DFT results

Crystal; Space group; System; Theory; Remark; Result; measured
body-centered cubic molybdenum; -; at 4.5 GPa; MS2; -; theoretical electronic band gap 0.00 eV; Mo (Im-3m) at ambient pressure: band gap 0 eV (a metal, no gap)
Pb3ZrTi2O9; P4mm, #99; -1.2% biaxial strain in the (100) plane; SevenNet-0 (machine-learned potential); -; "strain energy per atom 1.536 meV atom⁻¹; mean in-plane normal stress in the tension-positive convention -1.492 GPa"; -
FeNiB2; I-4m2, #119; -1.5% biaxial strain in the (110) plane; MACE-MPA-0 (machine-learned potential); -; V/N 7.6 Å³ per atom; -
LiCu3Sn2; P-3m1; -; PET-MAD-S 1.6 (machine-learned potential); -; frequency of the lowest Γ-point optical mode (negative values denote imaginary frequencies) 42.58 cm^-1; -
Al3AsSb2; P3m1, #156; -3% biaxial strain in the (10-10) plane; PBEsol; -; V/N 26.1 Å³ per atom; -
BaSnS3; P3m1, #156; -; PW91; doubtful: it includes the strain energy of another functional's geometry; formation energy from the elements -0.81 eV/atom; -
Ag4SrP2; R-3m; -; LDA; -; electronic DOS in a window of about ±0.2 eV centered on the Fermi energy 0.131 states/eV per atom; -
Al3P2As; P3m1, #156; -; r2SCAN; -; electron effective mass 0.32 mₑ; -
In4GaAl2P7; R3m, #160; at 0.5 GPa; PBE; -; mh* (harmonic average over directions) 0.210 mₑ; -
RuNi2Ge6; P-3m1, #164; on the lattice of RuNi2Si6; PBEsol; -; "average distance from each atom to its closest neighbor 2.342 angstrom; first-shell ⟨d⟩ at the Ge site 2.555 angstrom"; -
δ-tungsten mononitride; -; -; rev-vdW-DF2; -; V/N 10.2 Å³ per atom; volume 10.23 Å³/atom (diffraction)
Hf3Si3As8; Imm2, #44; -; LDA; -; electronic DOS in a window of about ±0.4 eV centered on the Fermi energy 0.406 states/eV per atom; -